{"formula": "PdCrO2", "sg": "C2/m", "xc": "GGA-PBE", "electronic density of states near the Fermi level (within about 0.4 eV) [states/eV per atom]": 0.322, "largest on-site spin moment [μ_B]": 2.631, "experiment": "PdCrO2 (R-3m): ordered moment 2.2 μB (for Cr, at 2 K, by neutron diffraction, on a single crystal)"}
{"formula": "LuSi2TaO8", "sg": "I-4, No. 82", "xc": "MACE-MPA-0+D3(BJ) (machine-learned potential)", "wavenumber of the lowest-lying optical phonon at the Brillouin zone centre (negative if imaginary) [cm⁻¹]": 137.3}